{"compound": "orthorhombic CoRhFe2", "space_group": "Cmmm, orthorhombic", "system": "+1.5% biaxial strain in the (100) plane", "method": "r2SCAN+rVV10", "net magnetic moment μ [μB/atom]": 2.23}
{"compound": "monoclinic SbSI (antimony sulfide iodide)", "space_group": "P21/m, monoclinic", "lab value": "SbSI (phase not stated): band gap 2.0 eV (approximate value)", "method": "GW (G₀W₀@PBE)", "calculated E_gap [eV]": 2.01}
{"compound": "PtS", "space_group": "P42/mmc", "system": "+2% biaxial strain in the (001) plane, other dimensions held", "method": "GFN1-xTB (tight binding)", "remark": "doubtful: it relaxed to a cell whose proportions differ from the given one's by over 8%", "energy relative to the unstrained structure [meV atom⁻¹]": 10.57, "average in-plane stress (σ_xx + σ_yy)/2 (tensile > 0) [GPa]": 4.332}
{"compound": "monoclinic PtVTe4", "space_group": "P2/m, monoclinic", "method": "LAK", "remark": "doubtful: it includes the strain energy of another functional's geometry", "ΔE_f [eV atom⁻¹]": -0.28}
{"compound": "MnI2 (manganese diiodide)", "system": "two-dimensional (2D) nanosheet, -1% uniaxial strain along a shortest lattice vector", "method": "PBEsol", "a-axis lattice constant [Å]": 4.003, "lattice parameter b [Å]": 7.061, "mean nearest-neighbour (NN) spacing [Å]": 2.838, "out-of-plane distance between the outermost atoms [Å]": 3.271, "min. I–1NN distance [Å]": 2.838, "longest center-to-vertex distance in the I coordination polyhedron [Å]": 2.871}
{"compound": "In5Al3P7As", "space_group": "Cm", "system": "-1.5% biaxial strain in the (001) plane", "method": "WC", "calculated minimum direct band gap [eV]": 1.175}
{"compound": "trigonal CuMo2", "space_group": "P-3m1, trigonal", "system": "on the lattice of Co2Cu", "method": "PBEsol", "mean nearest-neighbour (NN) spacing [Å]": 2.403, "mean distance between the molybdenum site and the 12 closest atoms [Å]": 2.501}
{"compound": "InSbSe2Te", "system": "two-dimensional (2D) nanosheet, on the lattice of BiSbSe2Te", "method": "PET-OMat-S+D3(BJ) (machine-learned potential)", "lowest q = 0 optical phonon frequency ν_opt (minus sign if imaginary) [cm^-1]": 25.95}
{"compound": "δ′-Ti2N", "space_group": "I41/amd", "system": "-1.5% biaxial strain in the (001) plane", "lab value": "unstrained Ti2N (P42/mnm): density 4.913 g/cm³ (X-ray density); unstrained Ti2N (δ, I41/amd): a = 4.149, c = 8.786 Å", "method": "PBEsol", "a-axis lattice constant [Å]": 4.044, "c [Å]": 8.851, "density [g/cm³]": 5.035, "mean nearest-neighbour (NN) spacing [Å]": 2.029, "min. N–1NN distance [Å]": 2.029, "longest center-to-vertex distance in the N coordination polyhedron [Å]": 2.041}
{"compound": "monoclinic Zn4CdMg3O8", "space_group": "Pm, monoclinic", "method": "HSE06@PBE", "calculated minimum direct band gap [eV]": 2.929}
{"compound": "As4Se4BrClI2", "system": "sheet, +0.75% uniaxial strain along a shortest lattice vector", "method": "HSEsol", "calculated minimum direct band gap [eV]": 2.031}
{"compound": "monoclinic ordered Ga0.75Al0.25N", "space_group": "Pm, monoclinic", "system": "-3% biaxial strain in the (001) plane", "method": "PBE+D3", "average volume per atom [A^3/atom]": 11.0}
{"compound": "Bi2Sb2Se3Te3", "space_group": "Pm", "method": "HSE06", "calculated E_gap [eV]": 0.37}
{"compound": "wurtzite MgTe", "space_group": "P63mc", "lab value": "volume 33.00 Å³/atom (diffraction)", "method": "PBEsol", "average volume per atom [A^3/atom]": 33.4}
{"compound": "ZnCNi3", "space_group": "Pm-3m", "system": "+1% biaxial strain in the (001) plane", "method": "PBEsol", "calculated E_gap [eV]": 0.00}
{"compound": "rutile stannic oxide", "space_group": "P42/mnm, tetragonal", "system": "+3% biaxial strain in the (001) plane", "method": "PET-OMat-S (machine-learned potential)", "energy relative to the unstrained structure [meV atom⁻¹]": 17.02, "average in-plane stress (σ_xx + σ_yy)/2 (tensile > 0) [GPa]": 6.861}
{"compound": "orthorhombic ordered Hf0.5Zr0.5Se2", "space_group": "Cmmm, orthorhombic", "method": "LDA", "remark": "doubtful: it includes the strain energy of another functional's geometry", "ΔE (vs. R-3m phase) [meV atom⁻¹]": -105.1}
{"compound": "monoclinic Mo2W2Se3Te5", "space_group": "Pm, monoclinic", "system": "+1.5% biaxial strain in the (001) plane", "method": "PBE+D3(BJ)", "density of states within about 0.4 eV of the Fermi energy [states/eV per atom]": 0.320, "energy relative to the unstrained structure [meV atom⁻¹]": 5.709, "average in-plane stress (σ_xx + σ_yy)/2 (tensile > 0) [GPa]": 2.579}
{"compound": "LiFe6Ga4", "space_group": "R-3m", "system": "-4.5% biaxial strain in the (0001) plane, other dimensions held", "method": "MACE-MPA-0 (machine-learned potential)", "energy relative to the unstrained structure [meV atom⁻¹]": 60.06, "average in-plane stress (σ_xx + σ_yy)/2 (tensile > 0) [GPa]": -18.69}
{"compound": "orthorhombic Al9MoTaTi", "space_group": "Fmm2, orthorhombic", "method": "r²SCAN", "remark": "doubtful: it includes the strain energy of another functional's geometry", "ΔE_f [eV atom⁻¹]": -0.40}
{"compound": "alpha-titanium", "space_group": "P63/mmc, hexagonal", "system": "+0.8% biaxial strain in the (0001) plane", "method": "PET-MAD-S 1.6 (machine-learned potential)", "remark": "without LO-TO splitting", "highest phonon wavenumber at q = 0 (without LO–TO splitting) [cm^-1]": 193}
{"compound": "orthorhombic Si2CO6", "space_group": "C222, orthorhombic", "method": "HSE06@PBE", "calculated E_gap [eV]": 7.90}
{"compound": "beta-carborundum", "system": "+3.6% shear strain between [001] and [110]", "lab value": "unstrained SiC (3C, F-43m): smallest direct gap 6.0 eV (298 K)", "method": "GW (G₀W₀@PBE)", "calculated minimum direct band gap [eV]": 5.328}
{"compound": "SbB2N3", "space_group": "Cm", "system": "on the lattice of AlB2N3", "method": "PBE", "remark": "doubtful: the result may have an error that comes from the set-up or the analysis", "mean radius of the first coordination shell around the antimony site [Å]": 2.142}